Simulation summary

1. Ba2YGaTe5 in Cmc21: revPBE+D3 lattice constant a 4.434 angstrom, lattice constant b 19.838 angstrom, unit-cell edge length c 13.904 angstrom; vs observed: a = 4.441, b = 20.035, c = 14.053 Å (153 K, diffraction, on the paper's own axes)